We ran MACE-MPA-0 (machine-learned potential) on intermetallic Mo5Cr (#12) (+1% [010] uniaxial strain) and found that its mean atomic volume is 15 A^3/atom.
When Pd2Co3Pt2Ni (I-4m2) (+0.75% biaxial strain in the (100) plane) is calculated with r2SCAN, the mean atomic volume is 13 A^3/atom.
When intermetallic UNiSn5 (#123) is calculated with PET-OMat-S (machine-learned potential), the mean atomic volume is 23 A^3/atom.
When intermetallic MnFe11Ir4 (#221) (+0.8% isotropic strain within the (001) plane) is calculated with OFR2, the mean atomic volume is 12 A^3/atom.
When Zn3AsCl3 (#6) is calculated with r2SCAN, the mean atomic volume is 25 A^3/atom.
When intermetallic WCo4Al3 (#139) is calculated with PBEsol, the mean atomic volume is 12 A^3/atom.
We ran PET-OMat-S (machine-learned potential) on K3NaNb4O12 (Im-3m) and found that its mean atomic volume is 13 A^3/atom.
When Sc3C2 (R-3m) (at 5 GPa) is calculated with r2SCAN, the mean atomic volume is 16 A^3/atom.
In experiments on unstrained TiPd3 (Pm-3m), the volume is 13.94 Å³/atom (diffraction). We ran PBEsol on L12 TiPd3 (+2.4% isotropic strain within the (111) plane) and found that its mean atomic volume is 15 A^3/atom.
We ran SOGGA on Ge2Sb2Se5 (Cm) (+0.5% uniaxial strain along [100]) and found that its mean atomic volume is 25 A^3/atom.
When Sr2SbTaO6 (Fm-3m) (at 6 GPa) is calculated with r2SCAN, the mean atomic volume is 14 A^3/atom.
When H2ZnF4 (#12) is calculated with rev-vdW-DF2, the mean atomic volume is 9 A^3/atom.
When Pb3SnMgTe5 (R3m) is calculated with MACE-MPA-0 (machine-learned potential), the mean atomic volume is 33 A^3/atom.
When intermetallic ScPd2 (#227) is calculated with LDA, the mean atomic volume is 16 A^3/atom.
When Rb2AuI3Br2 (#2) is calculated with PBEsol, the mean atomic volume is 40 A^3/atom.
We ran rVV10 on xenon (#229) (external pressure of 1.5 GPa) and found that its mean atomic volume is 47 A^3/atom.
When Fe3As2O8 (P-1) is calculated with PET-OMat-S (machine-learned potential), the mean atomic volume is 13 A^3/atom.
We ran PBEsol on Sr8InN4 (R-3m) and found that its mean atomic volume is 30 A^3/atom.
When intermetallic Ta2Cd (#139) is calculated with WC, the mean atomic volume is 19 A^3/atom.
When cesium sodium tantalum oxide (CsNaTa2O6) (#38) is calculated with SevenNet-0 (machine-learned potential), the mean atomic volume is 14 A^3/atom.
We ran PET-OMAD-S (machine-learned potential) on intermetallic RhPd8 (#139) (+0.75% isotropic strain within the (001) plane) and found that its mean atomic volume is 14 A^3/atom.
Experiment gives CO2 (Pa-3) at ambient pressure a volume of 14.82 Å³/atom (150 K, diffraction). When CO2 (Pa-3) (at 4 GPa) is calculated with SevenNet-l3i5+D3(BJ) (machine-learned potential), the mean atomic volume is 10 A^3/atom.
When chromium copper telluride (CrCu3Te4) (#215) is calculated with r2SCAN, the mean atomic volume is 26 A^3/atom.
We ran MACE-MPA-0 (machine-learned potential) on rubidium tantalum telluride (Rb3TaTe4) (#217) and found that its mean atomic volume is 44 A^3/atom.